When Ta3NiC4 (Immm) is calculated with PET-OMat-S (machine-learned potential), the bulk modulus K is 295 GPa.

When antiperovskite Sr₃PbO (Pm3̄m) is calculated with GGA-PBEsol, the bulk modulus K is 46 GPa.

When tetragonal TiAgGe (I4/mmm) is calculated with PET-OMat-S (machine-learned potential), the bulk modulus K is 109 GPa.

When wurtzite InP (P63mc) is calculated with CHGNet 0.3.0 (machine-learned potential), the bulk modulus K is 40 GPa. As measured, InP (cubic, F-43m) has a bulk modulus of 71 GPa.

We ran AM05 on Heusler LiPd₂Ge and found that its bulk modulus K is 141 GPa.

We ran MACE-MPA-0 (machine-learned potential) on cubic LuPdZnAl (F4̄3m) and found that its bulk modulus K is 103 GPa.

We ran GGA-PBEsol on cubic NbW (Pm3̄m) and found that its bulk modulus K is 251 GPa.

We ran GGA-PBEsol on rhombohedral PbZnS₂ (R3̄m) and found that its bulk modulus K is 83 GPa.

We ran GGA-PBE on Ga3P2As (P3m1) (on the lattice of In3P2As) and found that its bulk modulus K is 18 GPa.

When MnBr2 (R-3m) is calculated with rev-vdW-DF2 (remark: not the ground state), the bulk modulus K is 22 GPa. In experiments on MnBr2 (P-3m1), the bulk modulus is 18.7 GPa.

When rhombohedral yttrium orthoaluminate (R3m) is calculated with GGA-PBE, the bulk modulus K is 169 GPa. When YAlO3 (Pnma) is measured, the bulk modulus is 204 GPa (room-temperature measured value quoted from Poirier).

When monoclinic Ge₆S₅Se (P2/m) is calculated with SevenNet-0 (machine-learned potential), the bulk modulus K is 41 GPa.